Computed values

| Formula | Space group | Case | Method | Remark | Result | experimental value |
|---|---|---|---|---|---|---|
| hexagonal SiGe | No. 186 | Al_Si (site 2 of 2), 1-in-16 replacement | DFT (r2SCAN) | - | calculated widest gap near the Fermi level 0.428 eV; calculated gap between filled and empty levels 0.000 eV | Si0.5Ge0.5 (alloy, amorphous): optical gap 1.45 eV (film, hydrogenated a-Si,Ge:H, about 50 at.% Ge, glow discharge, Tauc plot) |
| trigonal SrAl₂Si₂(11-20) surface | No. 164 | film thickness 4.2 Å | DFT (PBE) | - | electron affinity 3.37 eV | - |
| rhombohedral Pb₂HfTiO₆ | No. 160 | Ag_Pb (site 2 of 2), 25% Ag substitution | DFT (PBE) | - | net spin moment of the cell 0.999 μB; largest spin moment on one atom 0.333 μB | - |
| cotunnite-type CaF₂(010) surface | - | film thickness 3.6 Å | DFT (PBEsol) | - | mean distance to the nearest neighbour 2.224 Å; distance between the film's outermost nuclei 2.032 Å; shortest distance between two atoms 2.224 Å | - |
| trigonal PdTe₂(11-20) surface | No. 164 | film thickness 6.1 Å | DFT (PBEsol) | - | work function 4.85 eV | - |
| monoclinic MoSeTe | No. 12 | - | PBE+D3(BJ) | - | lattice constant a 27.18 Å; lattice constant b 3.389 Å; lattice constant c 5.853 Å; density 7.597 g/cm³; mean distance to the nearest neighbour 2.589 Å; β of the conventional cell 101.1 ° | - |
| trigonal CaMg₂Bi₂(0001) surface | No. 164 | film thickness 7.6 Å | DFT (PBE) | - | ionization energy 3.93 eV | - |
| tetragonal ZnAlGaSe₄ | No. 82 | Ga_Al[0], supercell size: 35 atoms, reference: pure elements | PET-MAD-S 1.6 (machine-learned potential) | - | formation energy 0.77 eV | - |
| wurtzite AlP | P63mc | - | DFT (PBEsol) | - | volume 20.5 Å³/atom | - |
| orthorhombic WMo₂(001) surface | No. 69 | film thickness 6.7 Å | DFT (PBE) | - | work function 4.65 eV | - |
| trigonal Al₂NP(11-20) surface | No. 156 | film thickness 3.5 Å | PBE+D3 | - | electron affinity 3.07 eV | - |
| Na2HCl | C2/m | Se substituting for Cl, under +0.5% of biaxial strain in the (10-10) plane ({211} on the underlying cubic axes), 1 in 9 | DFT (PBEsol) | doubtful: it includes the strain energy of another functional's geometry | substitution energy 3.52 eV | - |
| SnSi9 | Cm | neutral Sn-on-Si antisite (site 1 of 9), 30-atom cell, Si-rich | DFT (LDA) | doubtful: it includes the strain energy of another functional's geometry | formation energy -0.57 eV | - |
| tetragonal Mn₂NiSi(100) surface | No. 119 | film thickness 3.6 Å | DFT (PBEsol) | - | work function 3.98 eV | - |
| hexagonal NiCu₉ | No. 187 | - | EAM (force field) | - | shear modulus (Hill average) 48.75 GPa; Young's modulus (Hill average) 131.2 GPa; elastic constant C11 228.3 GPa; elastic constant C12 124.2 GPa; elastic constant C13 76.55 GPa; elastic constant C33 261.7 GPa | - |
| trigonal Hf₃ZrS₄Se₄ | No. 156 | 2D form, 1 layer thick | PBE+D3(BJ) | - | calculated band gap 0.69 eV | - |
| tetragonal ZnGeP₂ | No. 115 | V_Zn[0], supercell size: 32 atoms | DFT (r2SCAN) | - | mean outward shift of the defect site's first shell of neighbours -0.191 Å; largest shift of a host atom 0.220 Å | - |
| hexagonal Fe₃Sn(0001) surface | No. 194 | film thickness 8.5 Å | DFT (r2SCAN) | - | work function 4.57 eV | - |
| Sb4SeS3Te2 | Pm | - | PET-MAD-S 1.6+D3(BJ) (machine-learned potential) | - | bulk modulus 23 GPa | - |
| B20 RhGe | No. 198 | - | DFT (r2SCAN) | - | lattice constant a 4.905 Å | a = 4.862 Å |
| tetragonal SrHBr(100) surface | No. 129 | film thickness 8.4 Å | PBE+D3 | - | calculated band gap 3.86 eV | - |
| cubic GaAs(110) surface | - | film thickness 14.3 Å | DFT (r2SCAN) | - | mean distance to the nearest neighbour 2.440 Å; distance between the film's outermost nuclei 12.49 Å; shortest distance between two atoms 2.420 Å | - |
| MnP-type PdSi | Pnma | (001) surface, 6.1 Å film | DFT (PBEsol) | - | surface energy 1.80 J/m2 | - |
| trigonal MgZnO₂ | No. 156 | V_O[0] (site 6 of 6), supercell size: 36 atoms, reference: pure elements | vdW-DF | doubtful: it includes the strain energy of another functional's geometry | formation energy 4.89 eV | - |
| monoclinic Ga₂Al₂GeO₈(001) surface | No. 12 | film thickness 22.9 Å | DFT (PBEsol) | - | surface energy 1.55 J/m2 | - |
| corundum-type Ga₂O₃(0001) surface | - | film thickness 6.7 Å | rSCAN | doubtful: it includes the strain energy of another functional's geometry | surface energy 1.42 J/m2 | - |
| rhombohedral SnGeSTe | No. 160 | - | DFT (PBEsol) | - | elastic constant C33 54.71 GPa; elastic constant C44 40.15 GPa; Poisson's ratio (Hill average) 0.233; longitudinal speed of sound in a polycrystal 3.816 km/s; transverse speed of sound in a polycrystal 2.252 km/s; elastic Debye temperature 254.3 K | - |
| orthorhombic HgSO₄ | No. 31 | 2D form, 2-layer-thick film | HSE06@PBE | - | calculated band gap 3.68 eV | bulk HgSO4 (Pmn21): band gap 4.13 eV (298 K, UV-Vis-NIR transmittance) |
| orthorhombic In₆P₅As | No. 21 | - | DFT (LDA) | - | calculated widest gap near the Fermi level 0.319 eV; calculated gap between filled and empty levels 0.319 eV | - |
| trigonal InGaSb₂(11-20) surface | No. 156 | film thickness 6.7 Å | DFT (PBEsol) | - | ionization energy 4.92 eV | - |
| rhombohedral Sc₄GaN₅ | No. 166 | V_Ga[0], supercell size: 40 atoms | DFT (LDA) | doubtful: the moment doesn't fit the electron count, so bands are partly filled on this k-mesh | net spin moment of the cell 1.133 μB; largest spin moment on one atom 0.113 μB | - |
| InSb | - | (110) slab, ~12 Å thick | DFT (PBEsol) | - | electron affinity 3.98 eV | - |